Computed values

Task: estimate the DFT-PBEsol result for Hf2Si3C5 (P3m1) (under biaxial strain of +3% in the (11-20) plane).
Answer: lattice strain perpendicular to the (11-20) planes -1.524 %

Q: What does RPBE give for Pb3Si5 (Pmm2) (on the lattice of Sn3Si5)?
A: The electronic DOS in a window of about ±0.2 eV centered on the Fermi energy is 0.199 states/eV per atom.

Q: What does r2SCAN+rVV10 give for SnSiTe (P4/nmm) (+2.4% biaxial strain in the (001) plane)?
A: The electronic DOS in a window of about ±0.2 eV centered on the Fermi energy is 0.382 states/eV per atom and the direction-averaged in-plane stress σ_ip (positive for tension) is 2.936 GPa.

Q: What does DFT (LDA) give for Sc2InAlN4 (P2/m)?
A: The electron effective mass is 0.48 mₑ.

Q: What does DFT-PBEsol give for TaVC2 (P-6m2) (at 3 GPa)?
A: The unit-cell edge length a is 3.010 Å, the lattice parameter c is 4.987 Å, the mass density is 10.86 g/cm³, the mean nearest-neighbor separation is 2.111 Å and the V-site bond length averaged over the 6 nearest neighbours is 2.081 Å.

Q: What does DFT-PBE give for HfSi2C3 (P3m1)?
A: The mass density is 6.090 g/cm³, the mean nearest-neighbor separation is 1.953 Å, the unit-cell edge length a is 3.242 Å, the lattice parameter c is 16.22 Å and the Hf-site bond length averaged over the 4 nearest neighbours is 2.115 Å.

Task: estimate the PBE0@PBE result for ordered Zr0.25Hf0.75O2 (Cmmm) (applied [001]–[100] shear of +1.8%).
Answer: calculated band gap E_g 6.4 eV

Q: What does DFT-PBEsol give for Pb2FeNbO6 (Pmm2) (NM calculation)?
A: The unit-cell edge length a is 3.926 Å, the b-axis lattice constant is 7.767 Å, the lattice parameter c is 3.953 Å, the mass density is 9.081 g/cm³ and the mean nearest-neighbor separation is 2.042 Å.
When PbNb0.5Fe0.5O3 (alloy, rhombohedral perovskite, R3m) is measured, the density is 8.47 g/cm³ (ceramic, 298 K, X-ray density, X-ray diffraction).

Task: estimate the DFT (r2SCAN) result for Sr2ScNbO6 (P4/mmm) (remark: doubtful).
Answer: electron effective mass 0.44 mₑ

Q: What does CHGNet 0.3.0 (machine-learned potential) give for ordered Sr0.5Ca0.5CO3 (Pmc21) (under biaxial strain of +0.75% in the (001) plane)?
A: The mean atomic volume is 13 A^3/atom.
Measurements on unstrained Sr0.5Ca0.5CO3 (Pmc21) find a volume of 12.24 Å³/atom (diffraction).

Q: What does hybrid DFT (HSE06) give for CaInAs (P-62m)?
A: The calculated band gap E_g is 0.0 eV.

Task: estimate the LAK result for V2Se5 (Pmmn) (remark: doubtful: it includes the strain energy of another functional's geometry).
Answer: formation enthalpy -0.3 eV per atom

Q: What does r2SCAN+rVV10 give for Fe2CoNi5 (P4/mmm)?
A: The electronic DOS in a window of about ±0.2 eV centered on the Fermi energy is 0.378 states/eV per atom, the spin polarization ratio near the Fermi energy is -32.18 % and the largest local magnetic moment (spin contribution) is 3.060 μB.

Task: estimate the DFT-PBEsol result for PbTiO4 (Cmmm) (under biaxial strain of -1.2% in the (001) plane).
Answer: electron effective mass 0.30 mₑ

Task: estimate the DFT (r2SCAN) result for ordered HgS0.25Se0.75 (P3m1) (constrained to the Cd4SSe3 lattice).
Answer: mean nearest-neighbor separation 2.614 Å and Hg-site bond length averaged over the 4 nearest neighbours 2.630 Å

Task: estimate the WC result for Ta3ZrC4 (Cmmm) (remark: doubtful: it includes the strain energy of another functional's geometry).
Answer: formation enthalpy -0.8 eV per atom